Simulation summary

When PtFeNi2 (R3m) is calculated with PET-OMat-S (machine-learned potential), the isotropic shear modulus μ (Hill approximation) is 85.65 GPa, the modulus of elasticity (Hill average) is 224.1 GPa, the C$_{11}$ is 334.8 GPa, the C$_{12}$ is 142.4 GPa, the C$_{13}$ is 113.5 GPa and the C$_{33}$ is 345.2 GPa.
We ran PET-OMat-S (machine-learned potential) on ordered Ta$_{0.5}$Nb$_{0.5}$As$_{0.5}$Sb$_{0.5}$ (Pc) and found that its isotropic shear modulus μ (Hill approximation) is 71.06 GPa and its modulus of elasticity (Hill average) is 183.4 GPa.
We ran PBEsol on Co$_2$NCl (P$\bar{4}$m2) and found that its isotropic shear modulus μ (Hill approximation) is 31.06 GPa, its modulus of elasticity (Hill average) is 86.33 GPa, its C$_{11}$ is 234.5 GPa, its C$_{12}$ is 41.05 GPa, its C$_{13}$ is 94.23 GPa and its C$_{33}$ is 263.2 GPa.
When AlBNP (P$\bar{6}$m2) is calculated with LDA, the isotropic shear modulus μ (Hill approximation) is 51.15 GPa, the modulus of elasticity (Hill average) is 127.8 GPa, the C$_{11}$ is 441.2 GPa, the C$_{12}$ is 155.1 GPa and the C$_{13}$ is 6.65 GPa.
We ran r²SCAN+rVV10 on ordered In$_{0.5}$Al$_{0.5}$Sb (P$\bar{4}$m2) and found that its isotropic shear modulus μ (Hill approximation) is 26.62 GPa, its modulus of elasticity (Hill average) is 68.17 GPa, its C$_{11}$ is 92.76 GPa, its C$_{12}$ is 23.01 GPa and its C$_{13}$ is 39.69 GPa.
We ran PET-OMat-S (machine-learned potential) on Co$_7$Fe$_3$ (P3m1) and found that its isotropic shear modulus μ (Hill approximation) is 72.30 GPa, its modulus of elasticity (Hill average) is 174.4 GPa, its C$_{11}$ is 233.4 GPa, its C$_{12}$ is 95.31 GPa, its C$_{13}$ is 20.44 GPa and its C$_{33}$ is 177.9 GPa.
When MnHI (P6$_3$/mmc) is calculated with SevenNet-0 (machine-learned potential), the isotropic shear modulus μ (Hill approximation) is 12.26 GPa, the modulus of elasticity (Hill average) is 31.45 GPa, the C$_{11}$ is 39.31 GPa, the C$_{12}$ is 20.95 GPa, the C$_{13}$ is -0.79 GPa and the C$_{33}$ is 107.6 GPa.
We ran MACE-MPA-0 (machine-learned potential) on In$_3$Al$_4$P$_4$As$_3$ (R3m) and found that its isotropic shear modulus μ (Hill approximation) is 31.78 GPa, its modulus of elasticity (Hill average) is 83.61 GPa, its C$_{11}$ is 128.3 GPa, its C$_{12}$ is 55.03 GPa, its C$_{13}$ is 43.74 GPa and its C$_{33}$ is 137.8 GPa.
When InScN2 (P4/mmm) is calculated with revPBE, the isotropic shear modulus μ (Hill approximation) is 108.2 GPa, the modulus of elasticity (Hill average) is 266.1 GPa, the C$_{11}$ is 337.0 GPa, the C$_{12}$ is 56.08 GPa and the C$_{13}$ is 111.3 GPa.
We ran Stillinger-Weber (force field) on Cd$_4$Zn$_3$S$_7$ (Imm2) and found that its isotropic shear modulus μ (Hill approximation) is 36.03 GPa, its modulus of elasticity (Hill average) is 92.26 GPa, its ν$_{VRH}$ is 0.280, its polycrystalline longitudinal sound velocity is 5.085 km/s, its transverse wave speed c$_T$ in a polycrystalline solid is 2.809 km/s and its Debye temperature from elastic wave velocities is 329.6 K.
When CO$_2$ (P3$_2$21) is calculated with PBEsol, the isotropic shear modulus μ (Hill approximation) is 160.4 GPa, the modulus of elasticity (Hill average) is 378.2 GPa, the total-energy difference E − E_P6422 is -157.2 meV/atom, the ν$_{VRH}$ is 0.179 and the polycrystalline longitudinal sound velocity is 10.98 km/s. When CO2 (Pa-3) is measured, the Poisson's ratio is 0.26 (80 K) and the longitudinal speed of sound is 2.9 km/s (80 K, sound velocity measurement by Yamashita and Kato). When CO2 (solid, Pa-3) is measured, the Young's modulus is 13.12 GPa (80 K).
When WO$_3$ (Pm$\bar{3}$m) is calculated with LDA, the isotropic shear modulus μ (Hill approximation) is 135.4 GPa, the modulus of elasticity (Hill average) is 346.3 GPa, the C$_{11}$ is 684.0 GPa, the C$_{12}$ is 48.99 GPa and the C$_{44}$ is 70.09 GPa.
We ran GFN1-xTB (tight binding) on wurtzite InP (P6$_3$mc) and found that its isotropic shear modulus μ (Hill approximation) is 25.59 GPa, its modulus of elasticity (Hill average) is 68.18 GPa and its E − E$_{ZB}$ is 12.57 meV/atom. When InP (F-43m) is measured, the shear modulus is 33 GPa and the Young's modulus is 86 GPa.
When SrGaNO2 (P4/mmm) is calculated with PET-OMat-S (machine-learned potential), the isotropic shear modulus μ (Hill approximation) is 37.07 GPa, the modulus of elasticity (Hill average) is 100.6 GPa, the C$_{11}$ is 183.2 GPa, the C$_{12}$ is 79.44 GPa, the C$_{13}$ is 72.89 GPa and the C$_{33}$ is 240.3 GPa.
When Fe$_2$PtNi$_2$ (R$\bar{3}$m) is calculated with MACE-MPA-0 (machine-learned potential), the isotropic shear modulus μ (Hill approximation) is 67.10 GPa, the modulus of elasticity (Hill average) is 179.4 GPa, the C$_{11}$ is 301.4 GPa, the C$_{12}$ is 131.9 GPa, the C$_{13}$ is 121.1 GPa and the C$_{33}$ is 296.1 GPa.
When TaNb$_2$C$_3$ (Immm) is calculated with PET-MAD-S 1.6 (machine-learned potential), the isotropic shear modulus μ (Hill approximation) is 123.8 GPa, the modulus of elasticity (Hill average) is 315.0 GPa, the ν$_{VRH}$ is 0.272, the polycrystalline longitudinal sound velocity is 6.322 km/s, the transverse wave speed c$_T$ in a polycrystalline solid is 3.538 km/s and the Debye temperature from elastic wave velocities is 523.0 K.
When MgZnSe2 (R3m) is calculated with MACE-MPA-0 (machine-learned potential), the isotropic shear modulus μ (Hill approximation) is 20.78 GPa, the modulus of elasticity (Hill average) is 54.88 GPa, the C$_{11}$ is 84.88 GPa, the C$_{12}$ is 37.37 GPa, the C$_{13}$ is 30.26 GPa and the C$_{33}$ is 92.24 GPa.
We ran MACE-MPA-0 (machine-learned potential) on MnFe$_4$Pd$_5$ (P2/m) and found that its isotropic shear modulus μ (Hill approximation) is 67.91 GPa and its modulus of elasticity (Hill average) is 178.5 GPa.
We ran PET-OMat-S (machine-learned potential) on AuNiPdSn (P3m1) and found that its isotropic shear modulus μ (Hill approximation) is 16.48 GPa, its modulus of elasticity (Hill average) is 46.81 GPa, its C$_{11}$ is 108.1 GPa, its C$_{12}$ is 93.75 GPa, its C$_{13}$ is 76.50 GPa and its C$_{33}$ is 187.1 GPa.
When Ga$_4$AsN$_3$ (P$\bar{4}$3m) is calculated with GFN1-xTB (tight binding), the isotropic shear modulus μ (Hill approximation) is 41.98 GPa, the modulus of elasticity (Hill average) is 107.9 GPa, the C$_{11}$ is 123.8 GPa, the C$_{12}$ is 63.71 GPa and the C$_{44}$ is 52.50 GPa.
When L12 Ag$_3$Mg (Pm$\bar{3}$m) is calculated with PET-OMat-S (machine-learned potential), the isotropic shear modulus μ (Hill approximation) is 25.99 GPa, the modulus of elasticity (Hill average) is 69.88 GPa, the C$_{11}$ is 94.33 GPa, the C$_{12}$ is 64.99 GPa, the C$_{44}$ is 38.11 GPa and the ν$_{VRH}$ is 0.344.
When half-Heusler ScNiSb (F$\bar{4}$3m) is calculated with r2SCAN, the isotropic shear modulus μ (Hill approximation) is 74.33 GPa, the modulus of elasticity (Hill average) is 182.9 GPa, the C$_{11}$ is 218.5 GPa, the C$_{12}$ is 60.39 GPa and the C$_{44}$ is 71.33 GPa.
When cubic perovskite KCdF$_3$ is calculated with PBE, the isotropic shear modulus μ (Hill approximation) is 20.82 GPa, the modulus of elasticity (Hill average) is 55.52 GPa, the C$_{11}$ is 105.1 GPa, the C$_{12}$ is 30.54 GPa, the C$_{44}$ is 13.80 GPa and the ν$_{VRH}$ is 0.333.
When ordered GaP$_{0.5}$As$_{0.5}$ (P3m1) (lattice fixed to that of Al$_2$PAs) is calculated with PET-OMat-S (machine-learned potential), the isotropic shear modulus μ (Hill approximation) is 41.84 GPa, the modulus of elasticity (Hill average) is 104.2 GPa, the C$_{11}$ is 127.2 GPa, the C$_{12}$ is 45.57 GPa, the C$_{13}$ is 28.16 GPa and the C$_{33}$ is 154.3 GPa.
We ran PET-MAD-S 1.6+D3(BJ) (machine-learned potential) on HfZr2S3Se3 (P3m1) and found that its isotropic shear modulus μ (Hill approximation) is 23.68 GPa, its modulus of elasticity (Hill average) is 58.44 GPa, its C$_{11}$ is 127.1 GPa, its C$_{12}$ is 24.10 GPa, its C$_{13}$ is 10.46 GPa and its C$_{33}$ is 39.48 GPa.
When Ir2Hg2O7 (Fd-3m) is calculated with MACE-MPA-0 (machine-learned potential), the isotropic shear modulus μ (Hill approximation) is 66.26 GPa, the modulus of elasticity (Hill average) is 174.7 GPa, the C$_{11}$ is 225.7 GPa, the C$_{12}$ is 127.2 GPa, the C$_{44}$ is 80.82 GPa and the ν$_{VRH}$ is 0.318.
We ran LDA on Co$_4$TiAl$_3$ (Im$\bar{3}$m) (remark: doubtful) and found that its isotropic shear modulus μ (Hill approximation) is 101.7 GPa, its modulus of elasticity (Hill average) is 262.9 GPa, its C$_{11}$ is 297.6 GPa, its C$_{12}$ is 168.8 GPa and its C$_{44}$ is 138.1 GPa.
We ran MACE-MPA-0 (machine-learned potential) on SrSnO$_3$ (Pm$\bar{3}$m) (lattice fixed to that of SrRuO$_3$) and found that its isotropic shear modulus μ (Hill approximation) is 112.6 GPa, its modulus of elasticity (Hill average) is 289.9 GPa, its C$_{11}$ is 431.1 GPa, its C$_{12}$ is 125.2 GPa, its C$_{44}$ is 91.54 GPa and its ν$_{VRH}$ is 0.287.
We ran PBEsol on perovskite SrTaNO2 (I4/mcm) and found that its isotropic shear modulus μ (Hill approximation) is 127.4 GPa, its modulus of elasticity (Hill average) is 312.8 GPa, its total-energy difference E − E_C2/m is 19.51 meV/atom, its ν$_{VRH}$ is 0.227 and its polycrystalline longitudinal sound velocity is 6.645 km/s.
We ran CHGNet 0.3.0 (machine-learned potential) on BiRuO$_3$ (R3c) (under an applied pressure of 5 GPa) and found that its isotropic shear modulus μ (Hill approximation) is 27.25 GPa, its modulus of elasticity (Hill average) is 77.96 GPa, its C$_{11}$ is 266.7 GPa, its C$_{12}$ is 224.6 GPa, its C$_{13}$ is 162.0 GPa and its C$_{33}$ is 174.8 GPa.
When YTi2TaO8 (I-4m2) is calculated with MACE-MPA-0 (machine-learned potential), the isotropic shear modulus μ (Hill approximation) is 36.52 GPa, the modulus of elasticity (Hill average) is 102.9 GPa, the C$_{11}$ is 311.6 GPa, the C$_{12}$ is 96.90 GPa, the C$_{13}$ is 126.4 GPa and the C$_{33}$ is 378.6 GPa.
We ran SevenNet-l3i5 (machine-learned potential) on Ta2NbN3 (P-6) and found that its isotropic shear modulus μ (Hill approximation) is 126.5 GPa, its modulus of elasticity (Hill average) is 327.7 GPa, its C$_{11}$ is 392.9 GPa, its C$_{12}$ is 226.6 GPa, its C$_{13}$ is 153.0 GPa and its C$_{33}$ is 549.7 GPa.